According to DFT (PBEsol), Nb5Pb (Cmmm) (+0.5% biaxial strain in the (010) plane) has an atomic volume of 18.5 A^3/atom.

According to DFT (r2SCAN), NbPd$_4$Pt$_2$Zr (P4/mmm, No. 123) has an electronic DOS in a window of about ±0.2 eV centered on the Fermi energy of 0.795 states/eV per atom.

At the mTASK level, MoSn3Se8 (P3m1) (on the lattice of MoSn3S8) shows a calculated E$_g$ of 0.00 eV.

At the evGW@r²SCAN level, alpha-lead fluoride shows a calculated E$_g$ of 7.06 eV. Experimentally, PbF2 (CaF2 type, Fm-3m) has a band gap of 5.0 eV (approximate).

According to hybrid DFT (HSE06), SnSi4CGe4 (I-4m2) (remark: doubtful: it includes the strain energy of another functional's geometry) has an enthalpy of formation of 0.30 eV atom⁻¹.

At the HSE06+D3(BJ) level, Se$_{10}$Ti$_4$Zr (P-3m1, No. 164) (under 3 GPa) shows a calculated E$_g$ of 0.00 eV.

According to r²SCAN+D3(BJ), Ag$_2$C$_2$N$_2$OS (Pm, No. 6) has a m$_h$* (harmonic average over directions) of 0.813 m_e.

According to DFT-LDA, K2Cd (P6/mmm) (on the lattice of K2Ag) (remark: doubtful) has an electronic DOS in a window of about ±0.2 eV centered on the Fermi energy of 0.714 states/eV per atom and an average v$_F$ of 5.052 10⁵ m/s.

According to DFT (PBEsol), HfNNb (P4/nmm, No. 129) has an electronic DOS in a window of about ±0.2 eV centered on the Fermi energy of 0.482 states/eV per atom, a Voigt–Reuss–Hill shear modulus of 112.3 GPa, a Young's modulus (Voigt–Reuss–Hill average) of 288.7 GPa, a C11 of 341.0 GPa, a C12 of 166.8 GPa and a C13 of 146.5 GPa.

According to hybrid DFT (HSE06), AsBeNa (P4/nmm, No. 129) has a calculated E$_g$ of 1.96 eV.

According to optB86b-vdW, C12H12CrO6 (R3) (remark: doubtful: the result may have an error that comes from the set-up or the analysis) has an electron effective mass of 5.19 m_e.

At the DFT (PBEsol) level, La6TaO12 (R-3) shows an enthalpy of formation of -3.37 eV atom⁻¹.

According to hybrid DFT (HSE06), Cs2ReF6 (P-3m1) (+1.5% biaxial strain in the (0001) plane) has a magnetic moment of 0.33 Bohr magnetons per atom.

According to PET-OMat-S (machine-learned potential), Sc2InTe (P63/mmc) (on the lattice of Sc2InSe) has a Voigt–Reuss–Hill shear modulus of 22.95 GPa, a Young's modulus (Voigt–Reuss–Hill average) of 63.27 GPa, a C11 of 95.54 GPa, a C12 of 72.62 GPa, a C13 of 88.99 GPa and a C33 of 120.6 GPa.

According to AM05, Fe$_3$Sn (P6$_3$/mmc, No. 194) (↑↑ spin arrangement) has an atomic volume of 13.2 A^3/atom. As measured, Fe3Sn (P63/mmc) has a volume of 13.98 Å³/atom (diffraction).

According to r²SCAN+rVV10, CoMo$_4$NiRu$_6$ (Cm, No. 8) (+1.5% axial strain along [001] at fixed cross-section) has an electronic DOS in a window of about ±0.4 eV centered on the Fermi energy of 1.010 states/eV per atom.

According to TASK, lithium aluminum selenide (I-42d, No. 122) (-2.4% axial strain along [100] at fixed cross-section) has a m$_h$* (harmonic average over directions) of 0.682 m_e.

At the HSE06+D3 level, CH$_5$NO$_2$ (Pc, No. 7) (under 2 GPa) shows a calculated smallest direct gap of 6.346 eV.

According to DFT (r2SCAN), L12 Rh$_3$V (+0.8% equibiaxial strain in (111)) has an electronic DOS in a window of about ±0.2 eV centered on the Fermi energy of 0.567 states/eV per atom, an average v$_F$ of 5.024 10⁵ m/s, an E$_{strained}$ − E$_{unstrained}$ of 3.218 meV atom⁻¹ and an average in-plane stress (σ$_{xx}$ + σ$_{yy}$)/2 (tensile > 0) of 4.792 GPa.

According to DFT (r2SCAN), Ti4GaC3 (P63/mmc) (-1% biaxial strain in the (0001) plane) has an ε$_⊥$ (normal to the (0001) plane) of 0.492 %.

At the evGW0@r²SCAN level, CaGe4O9 (C2) (-1% biaxial strain in the (010) plane) shows a calculated smallest direct gap of 6.112 eV.

According to DFT-LDA, K2TeCl4I2 (I4/mmm) has an electron effective mass of 0.33 m_e.

According to DFT (r2SCAN), O$_8$Sb$_2$Sr$_3$ (R-3m, No. 166) (-2% equibiaxial strain in (0001)) has an electron effective mass of 0.40 m_e.

According to hybrid DFT (HSE06), beta-uranium disilicide (+1% equibiaxial strain in (10-10)) has a magnetic moment of 0.66 Bohr magnetons per atom.